ScInN2 (C2/m), +2.25% shear strain between [100] and [010] by PBEsol -> theoretical energy gap 1.24 eV
trigonal AlBP2 (P3m1) by PBEsol -> theoretical energy gap 0.28 eV
orthorhombic RuNbO4 (Cmmm), biaxially strained by +1% in the (010) plane, cell otherwise fixed by PBEsol -> theoretical energy gap 0.00 eV
Ba3NAs (Pm-3m) by PBE0 -> theoretical energy gap 0.86 eV
Cd4SSe2Te (Pm), -2% biaxial strain in the (001) plane by r2SCAN -> theoretical energy gap 0.68 eV
tetragonal PtS (P42/mmc), under biaxial strain of -1% in the (001) plane by r2SCAN -> theoretical energy gap 0.80 eV [lab value: unstrained PtS (P42/mmc): optical gap 0.8 eV (300 K, direct)]
monoclinic Sn2Ag2Ni3Pd (Pm) by PBEsol -> theoretical energy gap 0.00 eV
SiS2 (P21/c), +0.5% biaxial strain in the (100) plane by PBE+D3(BJ) -> theoretical energy gap 2.94 eV
ScSbSeTe2, sheet, uniaxial strain of -1% parallel to the shortest primitive vector by HSE06 (remark: doubtful: the k-points may have missed a band edge, or a crossing of bands) -> theoretical energy gap 1.29 eV
rhombohedral AlGa2InS6 (R3) by PBE -> theoretical energy gap 0.72 eV
hexagonal WSSe (P-6m2), under biaxial strain of +1% in the (0001) plane by PBE+D3(BJ) -> theoretical energy gap 0.63 eV [lab value: WSSe (P3m1): optical gap 1.89 eV (film, 1 layer, 4 K, reflectance contrast and photoluminescence)]
tetragonal Au2Ti (I4/mmm), under biaxial strain of +0.8% in the (001) plane by PBEsol -> theoretical energy gap 0.00 eV